compound; symmetry; system; experiment; theory; result
trigonal InGaAl₄N₆; No. 156; -; -; WC; computed E_g^dir 1.283 eV
TaAs; I41md; -; -; r²SCAN+SOC; mean atomic volume 17 Å3/atom
hexagonal LiClF₂; No. 194; -; -; PBEsol; "minimum optical phonon frequency ω_min at the Γ point (imaginary modes negative) -46.86 cm-1; average ε_∞ 2.690; orientationally averaged refractive index in the long-wavelength limit 1.640"
zircon LuVO₄; -; +2.4% axial strain along [001] at fixed cross-section; unstrained LuVO4 (I41/amd): band gap 3.79 eV (normal-incidence reflectance maximum); HSE06; computed bandgap 4.4 eV
RuAl; P213; -; -; HSE06; electronic density of states near the Fermi level (within about 0.2 eV) 0.507 states/eV per atom
orthorhombic TiCrSi₄C₆; No. 25; -; -; r²SCAN; ΔE_f -0.2 eV per atom
LaAu2Cd; Fm-3m; -; -; HSE12s; computed bandgap 0.0 eV
monoclinic AgInTe₂O₈; No. 12; ε_biax = +3% in the (001) plane, all other strains zero; -; PBEsol; "total energy per atom referenced to zero strain 10.15 meV per atom; average in-plane stress (tensile positive) 3.196 GPa"
SnGe2Br6; C2/m; -; -; HSE06; computed E_g^dir 2.646 eV
tetragonal Al₃PAs₂; No. 119; -; -; RS-DDH; computed bandgap 2.1 eV
tetragonal AgCuSc₂Se₄; No. 121; +1.5% strain applied along the [001] axis; -; HISS+SOC; computed bandgap 2.6 eV
rhombohedral BaTiP₂; No. 166; -; -; OFR2; "electronic density of states near the Fermi level (within about 0.2 eV) 0.243 states/eV per atom; Fermi-surface average of v_F 4.880 10⁵ m/s"